## wurtzite BeTe [P63mc], +1.5% biaxial strain in the (11-20) plane
DFT (r2SCAN) results
lattice constant a: 4.028 Å
lattice constant c: 6.689 Å
density: 4.880 g/cm³
mean distance to the nearest neighbour: 2.459 Å
shortest distance from Te to its first shell of neighbours: 2.459 Å
longest distance from Te to its first shell of neighbours: 2.493 Å
lab value: unstrained BeTe (F-43m): density = 5.09 g/cm³

## Y-Ni-Ga compound YNi2Ga [P63/mmc]
hybrid DFT (HSE06) results
remark: doubtful: it includes the strain energy of another functional's geometry
formation energy: -0.6 eV/atom

## ordered CdS0.5Te0.5 [P3m1]
PET-OMAD-S (machine-learned potential) results
remark: without LO-TO splitting
highest zone-center phonon frequency: 256 cm-1

## B2 CoAl [Pm-3m], +3% (111) biaxial strain
EAM (force field) results
volume: 14 Å³/atom

## MoTa3 [Immm], at 8 GPa
MS0 results
volume: 16 Å³/atom

## Co2FeAl [Fm-3m], -3% biaxial strain in the (001) plane, other dimensions held
HISS results
density of states within about 0.2 eV of the Fermi level: 0.277 states/eV per atom
spin polarisation near the Fermi level: -8.63 %
largest spin moment on one atom: 3.216 μB
energy relative to the unstrained cell: 32.13 meV/atom
mean in-plane stress, positive in tension: -11.05 GPa
lab value: CoFe0.5Al0.5 (Pm-3m): ordered moment = 2.68 μB (film, 10 nm, for Fe, 300 K, XMCD sum rules)

## Ni-Cu-Al compound Ni4CuAl3 [P4/mmm]
DFT (r2SCAN) results
density of states within about 0.2 eV of the Fermi level: 0.450 states/eV per atom

## ZrSiC2 [P3m1]
DFT (PBEsol) results
formation energy: 0.0 eV/atom